{"formula": "scheelite SrWO4", "sg": "I41/a", "case": "Te substituting for W, 1 in 10", "xc": "HSEsol", "calculated widest gap near the Fermi level [eV]": 5.375, "calculated gap between filled and empty levels [eV]": 5.375}
{"formula": "PdNiGe", "sg": "P4/nmm", "case": "neutral Ge-on-Ni antisite, 24-atom cell", "xc": "DFT-PBEsol", "density of states within about 0.4 eV of the Fermi level [states/eV per atom]": 0.443}
{"formula": "H2CuSe2O6", "sg": "P21/c, no. 14", "case": "Bi atom occupying a Cu lattice site, sublattice concentration 1/4", "xc": "PBE0", "remark": "not the ground state", "calculated widest gap near the Fermi level [eV]": 2.597, "net spin moment of the cell [μB]": 2, "largest spin moment on one atom [μB]": 0.614}
{"formula": "Sr2Zn2GeSn", "sg": "P-6m2", "case": "(11-20) surface, 6.7 Å film", "xc": "MACE-MPA-0 (machine-learned potential)", "surface energy [J/m²]": 0.8}
{"formula": "4H-ZnS", "sg": "P63mc", "xc": "MACE-MPA-0 (machine-learned potential)", "volume [Å³ per atom]": 20, "experiment": "volume 19.81 Å³/atom (4-layer polytype, diffraction)"}
{"formula": "Ta2O5", "sg": "Cmmm, no. 65", "case": "Ir atom occupying a Ta lattice site, sublattice concentration 1/8", "xc": "SCAN+rVV10", "remark": "doubtful: it includes the strain energy of another functional's geometry", "substitution energy [eV]": 9.2}
{"formula": "La3Cu4P4", "sg": "Immm, no. 71", "case": "neutral O interstitial, calculated in a cell of 33 atoms", "xc": "DFT-r2SCAN", "largest shift of a host atom [Å]": 0.114}
{"formula": "rhombohedral KNbO3", "sg": "R3m", "xc": "DFT (LDA)", "hole mass (harmonic mean over directions) [m_e]": 1.662}
{"formula": "MoPAs(110) surface", "sg": "C2/m, no. 12", "case": "8.9 Å thick layer", "xc": "DFT-PBEsol", "surface energy [J/m²]": 1.5}
{"formula": "Sr2Pt2Al3", "sg": "C2/m, no. 12", "xc": "MACE-MPA-0 (machine-learned potential)", "volume [Å³ per atom]": 23}
{"formula": "Y2S3", "sg": "Pnma", "case": "(010) surface, 3.8 Å film", "xc": "r2SCAN+D3(BJ)", "electron affinity [eV]": 3.6}
{"formula": "TiRu4NiAl2", "sg": "R-3m", "case": "neutral Al vacancy, 32-atom cell", "xc": "HISS", "density of states within about 0.4 eV of the Fermi level [states/eV per atom]": 0.557}
{"formula": "TaAlB", "sg": "Cmcm, no. 63", "xc": "DFT-PBEsol", "volume [Å³ per atom]": 12}
{"formula": "B2 LaTl(110) surface", "case": "8.3 Å thick layer", "xc": "DFT-HSE06", "calculated band gap [eV]": 0.0}
{"formula": "Sc3NiAu2", "sg": "P-3m1, no. 164", "xc": "DFT-HSE06", "remark": "doubtful: it includes the strain energy of another functional's geometry", "energy of formation [eV per atom]": -0.7}
{"formula": "A15 Mo3Pt", "sg": "Pm-3n", "case": "Au substituting for Pt, 1 in 8", "xc": "SCAN+rVV10", "density of states within about 0.4 eV of the Fermi level [states/eV per atom]": 0.976}
{"formula": "La2SbSe(11-20) surface", "sg": "R-3m, no. 166", "case": "8.9 Å thick layer", "xc": "vdW-DF-cx", "work function [eV]": 2.9}
{"formula": "PdAsS", "sg": "P213", "case": "P substituting for S, 1 in 8", "xc": "r2SCAN+SOC", "density of states within about 0.4 eV of the Fermi level [states/eV per atom]": 0.414}
{"formula": "ZrNb2WN4", "sg": "P3m1", "case": "(11-20) surface, 5.9 Å film", "xc": "DFT-r2SCAN", "surface energy [J/m²]": 2.3}
{"formula": "BaPt2In", "sg": "P63/mmc, no. 194", "case": "Sr atom occupying a Ba lattice site, sublattice concentration 1/8", "xc": "WC", "remark": "doubtful: it includes the strain energy of another functional's geometry", "substitution energy [eV]": 0.0}
{"formula": "Ag7Sn", "sg": "Fm-3m", "case": "Pb substituting for Sn, 1 in 4", "xc": "DFT-r2SCAN", "substitution energy [eV]": 0.4}
{"formula": "Na2CrF4", "sg": "P21/c, no. 14", "xc": "SCAN+rVV10", "largest spin moment on one atom [μB]": 3.723}
{"formula": "hexagonal CrSi2", "case": "Mo atom occupying a Si lattice site, sublattice concentration 1/18", "xc": "DFT-HSE06", "remark": "doubtful: it includes the strain energy of another functional's geometry", "substitution energy [eV]": 3.3}
{"formula": "V8Mo", "sg": "I4/mmm, no. 139", "xc": "DFT-PBEsol", "density of states within about 0.2 eV of the Fermi level [states/eV per atom]": 1.478}